First-principles data

Bi1 O2 Y2 (space group I4/mmm, #139), neutral interstitial C (C_i), -0.75% biaxial strain in the (001) plane of the ordered structure, 25-atom supercell, referenced to the pure elements by DFT (PBE) (remark: doubtful: it includes the strain energy of another functional's geometry) => formation enthalpy 3.75 eV
Ge2 Ti1 V1(100) surface (space group Imm2, #44), film thickness 9.5 Å by DFT (PBEsol) => average nearest-neighbor distance 2.531 Å, separation of the film's two opposite outermost atomic planes 7.980 Å, shortest interatomic distance d_min 2.472 Å
α-zirconium(0001) surface (space group P63/mmc, #194), film thickness 10.3 Å by ADP (force field) => surface energy 0.89 J/m2 [measured: Zr (α (hcp), P63/mmc): mean surface energy 1.9 J/m²]
sanmartinite (zinc tungstate) by PW91 => calculated band gap 2.79 eV
Al2 As1 Ga3 Sb4 (space group Imm2, #44) by DFT (PBEsol) => calculated min. direct gap 0.277 eV
hcp palladium(0001) surface (space group P63/mmc, #194), film thickness 13.9 Å by DFT (PBE) => calculated band gap 0.00 eV [measured: bulk Pd (phase not stated): band gap 0 eV (a metal, no gap)]
TiZrO4 (space group P-421m), (100) surface, 9.5 Å film by vdW-DF-cx => calculated band gap 2.87 eV [measured: bulk TiZrO4 (alloy, Pbcn): band gap 3.65 eV (diffuse reflectance at room temperature)]
ordered Sc0.75In0.25N(110) surface (space group P4/mmm, #123), film thickness 9.1 Å by HSE06+D3(BJ)-ATM => calculated min. direct gap 2.013 eV
LiAlO2 (space group P41212), (001) surface, 4.7 Å film by DFT (PBEsol) => surface energy 1.68 J/m2
ordered GaSe0.75S0.25 (space group P3m1, #156), neutral antisite S on the Se sublattice (S_Se) (site 4 of 6), 48-atom cell, μi = μi(pure element) by r2SCAN+D3(BJ) => formation enthalpy -0.29 eV
theta-alumina(001) surface, film thickness 10.9 Å by SCAN => E_vac − E_VBM 6.92 eV
Cu2GaBS4 (space group I-4), (100) surface, 5.1 Å film by DFT (PBEsol) => conduction band minimum below the vacuum level 4.69 eV